{"formula": "Mg2Cd2TeSe3", "sg": "C2", "xc": "DFT-PBEsol", "volume per atom [Å3/atom]": 28.6}
{"formula": "HfZrS2Se2", "sg": "C2/m", "xc": "rVV10", "volume per atom [Å3/atom]": 24.6}
{"formula": "RhAu8", "sg": "I4/mmm", "xc": "DFT-r2SCAN", "volume per atom [Å3/atom]": 17.1}
{"formula": "Zr3TiNi4Ge4", "sg": "P-43m", "xc": "MACE-MPA-0+D3(BJ) (machine-learned potential)", "volume per atom [Å3/atom]": 16.1}
{"formula": "Rh2AgSn2", "sg": "P4/mbm", "xc": "MACE-MPA-0 (machine-learned potential)", "volume per atom [Å3/atom]": 18.1}
{"formula": "Cs2GeBr6", "sg": "Fm-3m", "xc": "DFT-PBEsol", "volume per atom [Å3/atom]": 33.6}
{"formula": "NbW", "sg": "Cmmm", "xc": "DFT-r2SCAN", "volume per atom [Å3/atom]": 16.8}
{"formula": "Cu2ICl", "sg": "P-4m2", "xc": "SevenNet-0 (machine-learned potential)", "volume per atom [Å3/atom]": 23.7}
{"formula": "Y6C3Br4Cl2", "sg": "P-1", "xc": "HSE06+D3", "volume per atom [Å3/atom]": 23.4}
{"formula": "Ta3Mo", "sg": "Pmma", "xc": "DFT-PBEsol", "volume per atom [Å3/atom]": 17.0}
{"formula": "Zr3ZnIn2", "sg": "P4/mmm", "xc": "MACE-MPA-0 (machine-learned potential)", "volume per atom [Å3/atom]": 21.0}
{"formula": "AgAuCdO4", "sg": "P-1", "xc": "MACE-MPA-0 (machine-learned potential)", "volume per atom [Å3/atom]": 13.2}
{"formula": "vanadium dioxide (VO2)", "sg": "I41/amd", "experiment": "VO2 (P21/c): volume = 9.79 Å³/atom (diffraction)", "xc": "DFT-r2SCAN", "volume per atom [Å3/atom]": 10.8}
{"formula": "Fr2TlAlF6", "sg": "Fm-3m", "xc": "DFT-HSE06", "volume per atom [Å3/atom]": 19.6}
{"formula": "NbW3", "sg": "Immm", "xc": "DFT-PBEsol", "volume per atom [Å3/atom]": 16.0}
{"formula": "InPS2Se2", "sg": "C2", "xc": "DFT-PBEsol", "volume per atom [Å3/atom]": 25.6}
{"formula": "Tl5In3Zr2Te8", "sg": "P1", "xc": "DFT-PBEsol", "volume per atom [Å3/atom]": 31.0}
{"formula": "Co3PtNi2", "sg": "I41/amd", "xc": "EAM (force field)", "volume per atom [Å3/atom]": 11.4}
{"formula": "Ba2SH2", "sg": "P-3m1", "xc": "DFT-PBEsol", "volume per atom [Å3/atom]": 24.8}
{"formula": "HfZr2CN2", "sg": "I4/mmm", "xc": "PET-OMat-S (machine-learned potential)", "volume per atom [Å3/atom]": 12.3}
{"formula": "Pt5NiCu4", "sg": "P4/mmm", "xc": "DFT-r2SCAN", "volume per atom [Å3/atom]": 13.4}
{"formula": "Cr3Pt3Au2", "sg": "Cmmm", "xc": "DFT-HSE06", "remark": "not the ground state", "volume per atom [Å3/atom]": 15.8}
{"formula": "Rb2AgCl7", "sg": "C2/m", "xc": "DFT-r2SCAN", "volume per atom [Å3/atom]": 30.4}
{"formula": "La4Al3InO4", "sg": "I4mm", "xc": "N12", "volume per atom [Å3/atom]": 21.9}